Computed values

Within SevenNet-l3i5 (machine-learned potential), LiScCu2O4 (lithium scandium copper oxide) (P4/mmm) is found to have a c11 of 332.7 GPa, a c12 of 192.2 GPa, a c13 of 16.96 GPa, a c33 of 150.3 GPa and a c44 of -20.34 GPa.

Within DFT (r2SCAN), zinc-blende GaSb (F-43m) is found to have a Hill shear modulus of 31.86 GPa, a polycrystalline Young's modulus (Hill) of 79.32 GPa, a c11 of 83.13 GPa, a c12 of 36.22 GPa and a c44 of 39.10 GPa. When it is measured, the shear modulus is 34.2 GPa (isotropic average of measured elastic constants), the Young's modulus is 85 GPa (polycrystal, 298 K), the C11 is 88.5 GPa (cubic, 298 K), the C12 is 40.33 GPa (298 K, ultrasonic wave velocities) and the C44 is 43.22 GPa (zinc blende, single crystal, 296 K, ultrasound).

Within DFT-PBEsol, HfZrS4 (hafnium zirconium sulfide) (P-4m2) (on the lattice of HfTiS4) is found to have a mean nearest-neighbour distance of 2.490 Å and a mean bond length between the Zr site and its 4 nearest neighbours of 2.495 Å.

AgCuAl intermetallic (P3m1) (+2.4% uniaxial strain along [0001]) was studied in EAM (force field), where its mean atomic volume equals 15.5 A^3/atom.

Ag3Cu3Al2 intermetallic (Pmm2) was studied in DFT-PBE, where its N(E) within ~0.2 eV of EF equals 0.323 states/eV per atom.

Within hybrid DFT (HSE06), wurtzite BeO (P63mc) (+2.4% biaxial strain in the (0001) plane) is found to have a calculated band gap of 8.82 eV. When unstrained BeO (P63mc) is measured, the band gap is 10.6 eV.

Within MACE-MPA-0+D3(BJ) (machine-learned potential), O4 Si1 Sn1 (F-43m) is found to have a mean atomic volume of 22.8 A^3/atom.

Within DFT-PBE, MnZn3 (P4/mmm) (-0.8% biaxial strain in the (001) plane) is found to have a net spin moment of 0.00 μ_B/atom.